Simulation summary

Within r²SCAN, Cd1 Cs2 Mg1 Sb2 (space group P-4m2, tetragonal) is found to have a volume of 36.8 Å³ per atom. Within MS-PBEl, Mo3 W1 (space group Fm-3m, cubic) is found to have a volume of 15.6 Å³ per atom. Co1 O6 Te2 Zn1 (space group P21/c, monoclinic) was studied in PBEsol, where its volume equals 11.7 Å³ per atom. Bi2 In1 Se4 (space group R-3m, rhombohedral) was studied in r2SCAN+D3(BJ), where its volume equals 27.7 Å³ per atom. Zr6AlGaP (space group P-6) was studied in PET-OMat-S (machine-learned potential), where its volume equals 20.2 Å³ per atom. Within PBEsol, Cu1 Ni1 Sb2 (space group P-3m1, trigonal) is found to have a volume of 17.9 Å³ per atom. Experiment gives it a volume of 18.26 Å³/atom (diffraction). Cu1 Mg1 Ni1 Y1 (space group F-43m, cubic) was studied in SevenNet-l3i5 (machine-learned potential), where its volume equals 17.5 Å³ per atom. Within r²SCAN, Mg2NiAg (space group P4/mmm) is found to have a volume of 15.9 Å³ per atom. Within HSE06, Bi1 O5 Sr1 V1 (space group P-1, triclinic) is found to have a volume of 16.2 Å³ per atom. Within r2SCAN+SOC, Al3 Ta1 Ti2 (space group Cmmm, orthorhombic) is found to have a volume of 16.1 Å³ per atom. Within rigid-ion Morse (force field), orthorhombic-I ZrO2 (space group Pbca) is found to have a volume of 11.4 Å³ per atom. Experimentally, ZrO2 (P21/c) has a volume of 11.88 Å³/atom (diffraction). Mg5 Ta1 Zr3 (space group Imm2, orthorhombic) was studied in PBEsol, where its volume equals 21.5 Å³ per atom. Ga5 N3 S1 Se2 (space group Pmm2, orthorhombic) was studied in PET-OMAD-S (machine-learned potential), where its volume equals 15.6 Å³ per atom. Within rVV10, Sb1 Sc1 Se2 Te1 (space group Cm, monoclinic) is found to have a volume of 28.4 Å³ per atom. TiCl2 (space group Fmm2) was studied in HSE06+D3, where its volume equals 19.1 Å³ per atom. Cr1 F8 Mn2 Sr1 (space group Cmmm, orthorhombic) was studied in MACE-MPA-0 (machine-learned potential) (remark: not the ground state), where its volume equals 15.4 Å³ per atom.